Simulation summary

Compound	Symmetry	System	Functional	Cell volume per atom [Å³/atom]	measured
WLiRbO₄	I-4	-	PET-OMat-S+D3(BJ) (machine-learned potential)	18.9	-
LuSi	Cmcm	-	r²SCAN	19.8	-
ZnCdMg₂O₄	P-4m2	-	PET-OMat-S (machine-learned potential)	13.4	-
Al₂InBSb₄	P3m1	-	GGA-PBEsol	27.5	-
GaCu₇	Fm-3m	-	HSE12s	12.4	-
InAlPAs	Cc	-	rev-vdW-DF2	24.8	-
Mo₅Nb₂V	I4/mmm	-	r²SCAN	15.8	-
fluorite-type PtAl2	Fm-3m	-	HSE	17.1	volume 17.20 Å³/atom (diffraction)
ZnFeCo₂	P4/mmm	-	GGA-PBEsol	11.1	-
PoTe₃Cl₄	Cm	-	rVV10	30.3	-
Ta₂SrBa₃O₉	P-3m1	(10-10) biaxial strain, ε = +1.2%	HSE	15.8	unstrained Ta2SrBa3O9 (P63/mmc): volume 16.34 Å³/atom (diffraction)
Pb₂Ag₂Ba	I4/mmm	-	r2SCAN-L	29.6	-